DFT results

Au4InSn2Sb (Pmm2) | PET-OMat-S (machine-learned potential) | formation energy per atom -0.15 eV/atom
monoclinic La1 O6 V2 (C2/m), (010) in-plane biaxial strain of +1.5% | vdW-DF2 | cell volume per atom 16.6 Å3/atom
tetragonal Au2 Si2 U1 (I4/mmm) | HSE06 (remark: doubtful: it includes the strain energy of another functional's geometry) | formation energy per atom -0.51 eV/atom
cubic Co7 Mn1 (Im-3m) | MEAM (force field) | B<sub>0</sub> 194 GPa
rhombohedral Mo1 O8 Pb1 Tl2 W1 (R3m) | BLYP | calculated E<sub>g</sub> (direct) 3.576 eV
C12H12S4 (P21/c), at 4 GPa | SevenNet-0+D3(BJ) (machine-learned potential) | cell volume per atom 8.4 Å3/atom; vs experimental value: C12H12S4 (P21/c) at ambient pressure: volume 10.66 Å³/atom (296 K, diffraction)
tetragonal Ag1 Co4 Fe1 Ga2 (P4/mmm), cell parameters taken from FeRh<sub>4</sub>AgGa<sub>2</sub> | PBEsol | net magnetic moment μ 0.93 Bohr magnetons per atom
HgCd3TeSe3 (R3m) | PBEsol | cell volume per atom 29.9 Å3/atom
C7H5NTe5 (P-1) | r2SCAN+D3(BJ) (remark: doubtful: the gap is so narrow that the bands may be inverted) | harmonic mean of the directional hole effective masses 0.791 mₑ
rhombohedral C4 Mo1 Zr3 (R-3m) | PET-MAD-S 1.6 (machine-learned potential) | formation energy per atom -0.78 eV/atom
monoclinic Pb3 Se2 Sn2 Te3 (C2/m) | HSE06 (remark: doubtful) | electron effective mass m* 0.13 mₑ
hexagonal Sn2 Te1 (P6<sub>3</sub>/mmc) | HSE03 | cell volume per atom 29.9 Å3/atom
rhombohedral As2 Ga4 In3 P5 (R3m), (0001) in-plane biaxial strain of -3% | PBEsol | cell volume per atom 22.1 Å3/atom
trigonal I7 Nb3 Te1 (P3m1), ε_[11-20] = +0.8%, uniaxial | r2SCANh | calculated E<sub>g</sub> (direct) 1.177 eV
SbAs3Se6 (P21/m), -0.8% uniaxial strain along [100] | HSE06+D3 | calculated E<sub>g</sub> (direct) 1.127 eV | energy difference ΔE with respect to the unstrained lattice 0.126 meV/atom | σ (uniaxial, tension positive) -0.178 GPa
cubic Fe1 Mn1 Pt1 Ti1 (F-43m), (001) plane strained biaxially by +2.25%, remaining dimensions unchanged | r2SCAN (remark: doubtful) | electronic density of states near the Fermi level (within about 0.2 eV) 0.669 states/eV per atom | average Fermi velocity 2.647 10⁵ m/s | spin polarisation near the Fermi level -26.82 % | highest spin moment of any atom 3.826 Bohr magnetons | m<sub>L</sub> (most magnetic element) 0.029 Bohr magnetons | energy difference ΔE with respect to the unstrained lattice 14.45 meV/atom
Ir2Pd2CoNi3Si4 (Fmm2), +2.25% shear strain between [010] and [100] | r2SCAN | mean distance to the closest neighbouring atom 2.303 angstrom | distance from cobalt to the closest atom in its first coordination shell 2.236 angstrom | distance from Co to its farthest first-shell neighbor 2.502 angstrom
trigonal Hf1 S4 Se2 Sn2 (P-3m1) | r2SCAN+D3(BJ) | formation energy per atom -0.96 eV/atom
trigonal As2 Cd1 La1 Li1 (P3m1), (0001) in-plane biaxial strain of +1.5% | HSE06 | calculated E<sub>g</sub> (direct) 1.484 eV | harmonic mean of the directional hole effective masses 0.232 mₑ | energy difference ΔE with respect to the unstrained lattice 3.929 meV/atom | average in-plane stress (tensile positive) 1.714 GPa
tetragonal Ag2 Al1 Ti1 (P4/mmm) | HSE06 | lowest optical phonon frequency at Γ (imaginary shown as negative) 85.82 1/cm
Ru4Zn3Sn (I4/mmm) | LDA | B<sub>0</sub> 225 GPa
tetragonal Ag2 Cu1 Fe1 O8 Sb2 (P-4) | PBEsol | lowest optical phonon frequency at Γ (imaginary shown as negative) 33.71 1/cm
monoclinic Ba2 Bi4 Ca1 Cu4 Sr1 (C2/m) | AM05 (remark: doubtful: it includes the strain energy of another functional's geometry) | formation energy per atom -0.49 eV/atom
C4H5N3O2 (P1), -2% uniaxial strain along [010] | HSE06+D3 (remark: doubtful) | electron effective mass m* 2.51 mₑ
tetragonal In2 Ta3 Zr3 (I4mm), cell parameters taken from Ta<sub>3</sub>Nb<sub>3</sub>In<sub>2</sub> | PBEsol | elastic constant C<sub>33</sub> 221.0 GPa | elastic constant C<sub>44</sub> 94.85 GPa | ν (Hill average) 0.333 | v<sub>L</sub> (polycrystal) 4.817 km s⁻¹ | transverse wave speed c<sub>T</sub> in a polycrystalline solid 2.412 km s⁻¹ | Debye temperature Θ<sub>D</sub> from the average sound velocity 305.4 K
orthorhombic Ag1 La1 O3 (Ama2) | SevenNet-l3i5 (machine-learned potential) | Hill shear modulus 35.14 GPa | isotropic Young's modulus in the Voigt–Reuss–Hill (VRH) scheme 93.06 GPa | ν (Hill average) 0.324 | v<sub>L</sub> (polycrystal) 4.621 km s⁻¹ | transverse wave speed c<sub>T</sub> in a polycrystalline solid 2.357 km s⁻¹ | Debye temperature Θ<sub>D</sub> from the average sound velocity 315.5 K
Cs4Rb4ZnHgBi4 (C2/m) | r2SCAN | cell volume per atom 54.3 Å3/atom
cubic Ca1 Lu2 O4 (Fd-3m) | PBEsol | Hill shear modulus 50.48 GPa | isotropic Young's modulus in the Voigt–Reuss–Hill (VRH) scheme 133.9 GPa | elastic constant C<sub>11</sub> 173.3 GPa | elastic constant C<sub>12</sub> 105.5 GPa | elastic constant C<sub>44</sub> 65.93 GPa
Sn3HfS3Se5 (P3m1), +2% biaxial strain in the (0001) plane, other dimensions held | HSE06 | calculated E<sub>g</sub> (direct) 1.762 eV | median energy of optical transitions 5.245 eV
ZrSn2S6 (P-3m1) | HSE06+D3(BJ) | calculated E<sub>g</sub> (direct) 2.408 eV
3R beta-CuCNS (R3m) | r2SCAN | cell volume per atom 16.9 Å3/atom; vs experimental value: CuCNS (Pbca): volume 16.53 Å³/atom (diffraction)
orthorhombic Rh3 Ti1 Zr2 (Immm) | r2SCAN | cell volume per atom 17.0 Å3/atom